ZrSe₂ in I4₁/amd, tetragonal by PBEsol => V/N 25.5 Å³/atom
NiPS3 in C2/m, +1% biaxial strain in the (001) plane by r²SCAN+rVV10 => V/N 18.7 Å³/atom
BaSrZr2O6 in Fm-3m, -0.8% biaxial strain in the (001) plane by LDA => V/N 13.9 Å³/atom
C40 TaSi2 in P6422, -1.5% uniaxial strain along [1-100] by r2SCAN => V/N 14.3 Å³/atom [lab value: unstrained TaSi2 (P6422): volume 14.47 Å³/atom (diffraction)]
A15 Nb₃Si in Pm3̄n, cubic by SevenNet-l3i5 (machine-learned potential) => V/N 16.9 Å³/atom [lab value: Nb3Si (Pm-3m): volume 18.79 Å³/atom (diffraction)]
LiGaSe2 in Cm by PET-OMat-S+D3(BJ) (machine-learned potential) => V/N 22.7 Å³/atom [lab value: LiGaSe2 (Pna21): volume 22.98 Å³/atom (diffraction)]
TaSi3C2Ge2 in P3m1 by r2SCAN => V/N 16.0 Å³/atom
Al₃P₂As in I4̄m2, tetragonal by PBE => V/N 21.7 Å³/atom
BiP₃Se₂Te₄ in Imm2, orthorhombic by revPBE => V/N 27.5 Å³/atom
ordered Ga₀.₅Al₀.₅P in R3m, rhombohedral, at 3 GPa by revPBE+D3(BJ) => V/N 19.2 Å³/atom
Bi₂Pb₂Te₅ in P3̄m1, trigonal by LDA => V/N 33.4 Å³/atom
cubic Laves phase Al₂Ca, at 1 GPa by PBEsol => V/N 20.5 Å³/atom [lab value: Al2Ca (Fd-3m) at ambient pressure: volume 21.49 Å³/atom (diffraction)]
Zr₂PbBaO₆ in Pmm2, orthorhombic, -0.5% uniaxial strain along [010] by PBEsol => V/N 14.5 Å³/atom
Bi₄Pt₄Y₃La in Cm, monoclinic, +2.4% biaxial strain in the (001) plane by PET-OMAD-S (machine-learned potential) => V/N 25.9 Å³/atom
CdZnS2 in R3m, -1% biaxial strain in the (0001) plane by Stillinger-Weber (force field) => V/N 21.9 Å³/atom
SiO₂ in P6₄22, hexagonal, -1% uniaxial strain along [11-20] by PBEsol => V/N 13.8 Å³/atom [lab value: unstrained SiO2 (P6222): volume 13.23 Å³/atom (diffraction)]